BaPbZr2O6 in Pmm2, (010) plane strained biaxially by +1.5%
functional: PBE
calculated smallest direct gap: 3.534 eV

YCo5 in P6/mmm, (0001) plane strained biaxially by +2.25%
functional: PBE
net magnetization: 1.19 μB/atom
experiment: unstrained YCo5 (P6/mmm): saturation moment per atom 1.367 μB

In2GaAlO6 in R3, uniaxial strain ∥ [0001]: +2%
functional: mBJ
orientationally averaged effective hole mass (harmonic average): 2.048 m₀

Ag2TaAsO6 in R-3
functional: LDA
conduction-band effective mass: 0.51 m₀

Sr2ZrNbO6 in I4/m
functional: MACE-MPA-0 (machine-learned potential)
lowest zone-centre optic mode frequency (negative when imaginary): -72.79 cm-1

BiAsSTe2 in R3m
functional: PBE+D3(BJ)
cell volume per atom: 26.9 A^3/atom

Ca2ZrSnO6 in P4/mmm, external pressure of 2.5 GPa
functional: PBE
lattice constant a: 4.082 Å
length of lattice vector c: 8.099 Å
D_calc: 4.750 g cm⁻³
mean NN distance: 2.190 Å
shortest center-to-vertex distance in the Sn coordination polyhedron: 2.001 Å
longest Sn bond length in the first coordination shell: 2.041 Å

Mo3TlTe3 in P6_3/m
functional: PBEsol
lattice constant a: 9.423 Å
length of lattice vector c: 4.562 Å
D_calc: 8.285 g cm⁻³
mean NN distance: 2.835 Å
shortest center-to-vertex distance in the Te coordination polyhedron: 2.803 Å
longest Te bond length in the first coordination shell: 2.854 Å
experiment: a = 9.434 Å

GeSiO4 in Cmmm
functional: PBEsol
longest Ge bond length in the first coordination shell: 1.925 Å

Fe5Co4Ni in P4/mmm, (001) plane strained biaxially by -0.5%
functional: PBEsol
cell volume per atom: 10.9 A^3/atom

Ni7Si4 in P-6m2
functional: PW91
cell volume per atom: 11.6 A^3/atom

SrAl2ZrO6 in R32, external pressure of 4 GPa
functional: PBE
conduction-band effective mass: 1.42 m₀

LaAlO3 in P3m1
functional: SevenNet-0 (machine-learned potential)
cell volume per atom: 14.1 A^3/atom
experiment: LaAlO3 (Pm-3m): volume 11.08 Å³/atom (diffraction)

NbS2, sheet
functional: PBEsol
work function φ: 6.27 eV

AuAlTe2 in P-3m1
functional: LAK
electronic density of states near the Fermi level (within about 0.2 eV): 0.336 states/eV per atom
⟨v_F⟩: 5.230 10⁵ m/s

HfTa2WC4 in R3m
functional: MACE-MPA-0 (machine-learned potential)
lowest zone-centre optic mode frequency (negative when imaginary): 60.61 cm-1

CsPbBr2Cl in P4/mmm
functional: PBEsol
conduction-band effective mass: 0.20 m₀

Na5CoSO2 in P4/mmm, (001) plane strained biaxially by -1.5%
functional: PBE
lattice constant a: 4.560 Å
length of lattice vector c: 8.085 Å
D_calc: 2.350 g cm⁻³
mean NN distance: 2.197 Å
shortest center-to-vertex distance in the Na coordination polyhedron: 2.291 Å
longest Na bond length in the first coordination shell: 2.296 Å
experiment: unstrained Na5CoSO2 (P4/mmm): a = 4.598, c = 8.056 Å (diffraction)

YMn2O4 in I4_1/a
functional: PBE+U
remark: not the ground state; doubtful: it includes the strain energy of another functional's geometry
energy relative to the C2/c phase: 82.93 meV atom⁻¹

CdZn2O3 in P3m1
functional: PBEsol
bulk modulus B_0: 125 GPa

ScOH in Fddd
functional: PBE
cell volume per atom: 11.4 A^3/atom

lonsdaleite-type Sn
functional: PBE
cell volume per atom: 36.7 A^3/atom
experiment: Sn (I41/amd): volume 27.06 Å³/atom (298 K, diffraction)

MnP-type NiSi in Pnma, (100) plane strained biaxially by -1.2%
functional: PBE
longest Si bond length in the first coordination shell: 2.674 Å
(100) out-of-plane strain: 1.328 %

Cu2GaInO4 in P-3m1
functional: PBE
cell volume per atom: 12.8 A^3/atom